Calculated properties

GGA-PBEsol predicts that cubic AlCs3F6 has a calculated Eg (direct) of 6.490 eV. HSE06@PBE gives the (001) surface of beta-GaAlO3 in C2/m (16.8 Å film) a calculated Eg (direct) of 3.335 eV. When GaAlO3 (alloy, R-3c) is measured, the band gap is 6.45 eV (film, XPS energy-loss onset). GGA-PBEsol gives the LiBGeO4(100) surface in I-4 (9.0 Å film) a calculated Eg (direct) of 3.462 eV. HSE06@PBE gives the ZnMg3O4(010) surface in C2/m (6.0 Å film) a calculated Eg (direct) of 3.220 eV. HSE06@PBE predicts that a 2D sheet of Sn2PbBaF8 in C2/m (2 layers) has a calculated Eg (direct) of 5.122 eV. HSE06@PBE predicts that the (001) surface of CdSnO3 in C2/m (14.1 Å film) has a calculated Eg (direct) of 2.316 eV. When bulk CdSnO3 (Pnma) is measured, the band gap is 3.0 eV (powder). HSE06@PBE gives the MgPbSSe(11-20) surface in R3m (6.0 Å film) a calculated Eg (direct) of 1.502 eV. PBE+D3 gives a 2D sheet of GaInS2 in P-3m1 (3 layers) a calculated Eg (direct) of 1.438 eV. PBE0@PBE gives the MgSr2H6(10-10) surface in P-3m1 (9.4 Å film) a calculated Eg (direct) of 3.074 eV. HSE06@PBE gives Sb2Se3 in Pnma a calculated Eg (direct) of 1.238 eV. When it is measured, the smallest direct gap is 1.17 eV (orthorhombic, 298 K). optB88-vdW predicts that the (11-20) surface of InAlNSb in P3m1 (3.9 Å film) has a calculated Eg (direct) of 1.379 eV. HSE gives the In3P2As(010) surface in Imm2 (12.8 Å film) a calculated Eg (direct) of 1.421 eV. DFT-LDA predicts that a sheet of InGaSe2 in P-3m1 (1 layer) has a calculated Eg (direct) of 1.578 eV. B3LYP predicts that GeBiSbTe4 in R3m (remark: doubtful: the step to a band edge, which was taken from another method's bands, may not hold here) has a calculated Eg (direct) of 0.624 eV. When GeBiSbTe4 (trigonal, R-3m) is measured, the band gap is 0.2 eV. HSE06@PBE predicts that the YLaO3(11-20) surface in P3m1 (3.8 Å film) has a calculated Eg (direct) of 4.580 eV. GGA-PBE predicts that the (0001) surface of α-quartz SiO2 in P3121 (5.5 Å film) has a calculated Eg (direct) of 3.677 eV. In experiments on bulk SiO2 (P42/mnm), the optical gap is 8.75 eV (single crystal, 290 K, optical absorption threshold).